We ran r²SCAN+D4 on WNb2Se2S4 (No. 8) and found that its volume is 20 Å³/atom.
When Ni2Sc3Si3 (Cmcm) is measured, the volume is 15.80 Å³/atom (diffraction). We ran r2SCAN meta-GGA on Ni2Sc3Si3 (No. 63) and found that its volume is 16 Å³/atom.
In the lab, SnPdSm (Pnma) shows a volume of 22.48 Å³/atom (diffraction). When SnPdSm (No. 62) is calculated with r2SCAN meta-GGA, the volume is 23 Å³/atom.
Experiment gives CaCO3 (R-3c) a volume of 12.23 Å³/atom (298 K, diffraction). We ran r2SCAN meta-GGA on calcite calcium carbonate and found that its volume is 12 Å³/atom.
When MnBiCa2O6 (No. 14) is calculated with r2SCAN meta-GGA, the volume is 12 Å³/atom.
In the lab, CuLaO3 (P4/mmm) shows a volume of 11.59 Å³/atom (diffraction). When CuLaO3 (No. 62) is calculated with r²SCAN+U, the volume is 12 Å³/atom.
We ran r²SCAN+rVV10 on Sb2S (No. 164) and found that its volume is 27 Å³/atom.
We ran r2SCAN meta-GGA on Fe4SrKAs4 (No. 123) and found that its volume is 21 Å³/atom.
We ran r2SCAN meta-GGA on GaAuS2 (No. 156) and found that its volume is 19 Å³/atom.
We ran HSE06 hybrid DFT on Pa2NdO6 (No. 164) and found that its volume is 14 Å³/atom.
In the lab, NiSO4 (Cmcm) shows a volume of 10.68 Å³/atom (diffraction). When NiSO4 (Cmcm) is calculated with r2SCAN meta-GGA, the volume is 11 Å³/atom.
When MgAs2O6 (No. 162) is calculated with r2SCAN meta-GGA, the volume is 10 Å³/atom.